First-principles data

rhombohedral neodymium oxyfluoride
functional: r²SCAN
remark: 4f levels left out
energy above hull (E<sub>hull</sub>): 0.0 meV atom⁻¹
density: 6.63 g/cc
experiment: NdOF (phase not stated): density 6.69 g/cm³

defect chalcopyrite cadmium indium telluride, at 600 K
functional: r²SCAN+rVV10
phonon thermal conductivity: 1.2 W/(m·K)
κ<sub>lat</sub> without phonon-isotope scattering: 1.2 W/(m·K)
phonon thermal conductivity κ<sub>ph</sub> in grains of size 100 nm: 0.91 W/(m·K)
lattice thermal diffusivity (D<sub>lat</sub>): 1.0 mm²/s
isochoric volumetric heat capacity: 1.17 MJ/(m³ K)
heat-capacity-weighted relative anharmonic linewidth (% of phonon frequency): 3.1

Ba3ThF10 [Cmcm]
functional: r²SCAN
atomic volume: 17.2 A^3/atom

Ni3Sn4 [C2/m]
functional: r²SCAN
rms vibrational amplitude of Ni in the a direction at 298 K: 0.086 angstrom
Ni rms displacement from equilibrium along b, ⟨u_b²⟩^(1/2), at 298 K: 0.081 angstrom
square root of the c-axis mean-square displacement (MSD) of Ni at 298 K: 0.081 angstrom
rms vibrational amplitude of Sn in the a direction at 298 K: 0.079 angstrom
Sn rms displacement from equilibrium along b, ⟨u_b²⟩^(1/2), at 298 K: 0.082 angstrom
square root of the c-axis mean-square displacement (MSD) of Sn at 298 K: 0.078 angstrom

Cs2PtC2 [P-3m1]
functional: r²SCAN
√⟨u²⟩ per Cartesian component for Cs at 298 K: 0.175 angstrom
√⟨u²⟩ per Cartesian component for Pt at 298 K: 0.129 angstrom
√⟨u²⟩ per Cartesian component for C at 298 K: 0.134 angstrom

Ca2MnN3 [P-1]
functional: r²SCAN
rms vibrational amplitude of Ca in the a direction at 298 K: 0.103 angstrom
Ca rms displacement from equilibrium along b, ⟨u_b²⟩^(1/2), at 298 K: 0.080 angstrom
square root of the c-axis mean-square displacement (MSD) of Ca at 298 K: 0.081 angstrom
rms vibrational amplitude of Mn in the a direction at 298 K: 0.072 angstrom
Mn rms displacement from equilibrium along b, ⟨u_b²⟩^(1/2), at 298 K: 0.063 angstrom
square root of the c-axis mean-square displacement (MSD) of Mn at 298 K: 0.063 angstrom

rhombohedral BaTa<sub>2</sub>O<sub>11</sub>As<sub>2</sub> [R-3m]
functional: r²SCAN
theoretical direct gap E<sub>g</sub>^dir: 3.32 eV
theoretical energy gap including spin-orbit interaction: 3.24 eV

monoclinic Ca<sub>2</sub>VO<sub>7</sub>As [Cm], at 300 K
functional: r²SCAN
50% thermal conductivity accumulation frequency: 61 cm^-1
90% thermal conductivity accumulation frequency: 249 cm^-1

monocalcium aluminate-II, at 600 K
functional: r²SCAN
median mean free path of heat-carrying phonons: 5.1 nm
median group velocity v<sub>g</sub> of the heat carriers: 3.2 km s⁻¹
median τ of heat-carrying phonons: 1.7 ps

trigonal RbCrS<sub>2</sub>O<sub>8</sub> [P-3]
functional: r²SCAN+U
net magnetic moment μ: 0.25 μB/atom
experiment: saturation moment per atom 0.25 μB (powder, 1.8 K, magnetisation against field)

orthorhombic Cd<sub>3</sub>TeSe<sub>2</sub> [Fdd2]
functional: r²SCAN+rVV10
√⟨u²⟩ per Cartesian component for Cd at 298 K: 0.154 angstrom
√⟨u²⟩ per Cartesian component for Te at 298 K: 0.136 angstrom
√⟨u²⟩ per Cartesian component for Se at 298 K: 0.133 angstrom

orthorhombic Sr<sub>3</sub>As<sub>4</sub> [Fdd2]
functional: HSE06 + SOC
Seebeck coefficient along a at zero doping and T = 600 K: -488 μV K⁻¹
Seebeck coefficient along a at zero doping and T = 900 K: -337 μV K⁻¹
thermopower S (undoped, b direction, 600 K): -745 μV K⁻¹
thermopower S (undoped, b direction, 900 K): -569 μV K⁻¹
thermoelectric power of the undoped crystal parallel to the c axis at 600 K: -362 μV K⁻¹
thermoelectric power of the undoped crystal parallel to the c axis at 900 K: -264 μV K⁻¹